First-principles data

crystal & space group & system & functional & remark & result & experiment \\
\hline
K2TaNbO6 & P4/mmm & +1.5% uniaxial strain along [100] & LDA & - & length of lattice vector c 7.889 Å; D_calc 5.960 g/cm^3; mean nearest-neighbour distance 2.141 Å; minimum distance from O to its nearest neighbors 1.972 Å; d_max from O to its first coordination shell 2.006 Å; mean strain normal to the load axis -0.216 % & - \\
ZrRuN2 & R-3m & +3% uniaxial strain along [11-20] & PBEsol & - & length of lattice vector c 13.16 Å; D_calc 8.729 g/cm^3; mean nearest-neighbour distance 2.165 Å; minimum distance from Ru to its nearest neighbors 2.142 Å; d_max from Ru to its first coordination shell 2.173 Å; mean strain normal to the load axis -0.792 % & - \\
2H-WSe2 & P63/mmc & +2% uniaxial strain along [11-20] & PBE+D3(BJ) & - & length of lattice vector c 12.75 Å; D_calc 9.399 g/cm^3; mean nearest-neighbour distance 2.531 Å; minimum distance from Se to its nearest neighbors 2.531 Å; d_max from Se to its first coordination shell 2.546 Å; mean strain normal to the load axis -0.343 % & unstrained WSe2 (P63/mmc): density = 9.2 g/cm³; unstrained WSe2 (hexagonal, P63/mmc): a = 3.28, c = 12.98 Å \\
CoNiSi4 & No. 123 & +0.75% uniaxial strain along [100] & PBE & - & length of lattice vector c 5.340 Å; D_calc 4.881 g/cm^3; mean nearest-neighbour distance 2.324 Å; minimum distance from Si to its nearest neighbors 2.318 Å; d_max from Si to its first coordination shell 2.720 Å; mean strain normal to the load axis -0.201 % & - \\
Ti2HgO2 & No. 99 & - & PBE & doubtful & length of lattice vector c 5.875 Å & - \\
TiBi2S6 & No. 43 & +1.5% biaxial strain in the (001) plane & PBE & doubtful & length of lattice vector c 20.46 Å; out-of-plane strain ε⊥ for the (001) orientation -0.485 % & - \\
SnSi6C7 & No. 160 & +1.5% uniaxial strain along [1-100] & PBEsol & - & length of lattice vector c 54.23 Å; D_calc 3.928 g/cm^3; mean nearest-neighbour distance 1.899 Å; minimum distance from C to its nearest neighbors 1.844 Å; d_max from C to its first coordination shell 2.048 Å; mean strain normal to the load axis -0.234 % & - \\
hcp thallium & - & +0.5% biaxial strain in the (0001) plane & PBE & doubtful: the k-mesh, or the interpolation on it, may be too coarse & length of lattice vector c 5.541 Å; D_calc 10.70 g/cm^3; mean nearest-neighbour distance 3.476 Å; minimum distance from Tl to its nearest neighbors 3.476 Å; out-of-plane strain ε⊥ for the (0001) orientation -0.302 % & unstrained Tl (hexagonal, P63/mmc): a = 3.46, c = 5.53 Å; unstrained Tl (α, hexagonal, P63/mmc): density = 11.85 g/cm³ (293 K) \\
BaCaVO4 & No. 107 & +3% biaxial strain in the (100) plane & PBEsol & - & length of lattice vector c 13.08 Å; D_calc 5.042 g/cm^3; mean nearest-neighbour distance 2.095 Å; minimum distance from Ca to its nearest neighbors 2.450 Å; d_max from Ca to its first coordination shell 2.921 Å; out-of-plane strain ε⊥ for the (100) orientation -1.571 % & - \\
tetragonal PbTiO3 & P4mm & -1.2% biaxial strain in the (100) plane & PBE & - & length of lattice vector c 4.703 Å; D_calc 7.272 g/cm^3; mean nearest-neighbour distance 1.992 Å; minimum distance from Ti to its nearest neighbors 1.750 Å; d_max from Ti to its first coordination shell 1.750 Å; out-of-plane strain ε⊥ for the (100) orientation 0.900 % & unstrained PbTiO3 (P4mm): density = 7.9 g/cm³ (single crystal); unstrained PbTiO3 (tetragonal perovskite, P4mm): a = 3.904, c = 4.15 Å (298 K) \\
HfSiC2 & P63mc & - & PBEsol & doubtful & length of lattice vector c 10.71 Å & - \\
CeRu2Si2 & I4/mmm & -1% biaxial strain in the (100) plane & PBEsol & - & length of lattice vector c 9.506 Å; D_calc 8.070 g/cm^3; mean nearest-neighbour distance 2.512 Å; minimum distance from Ru to its nearest neighbors 2.359 Å; d_max from Ru to its first coordination shell 2.372 Å; out-of-plane strain ε⊥ for the (100) orientation 0.952 % & unstrained CeRu2Si2 (I4/mmm): a = 4.185, c = 9.794 Å (diffraction) \\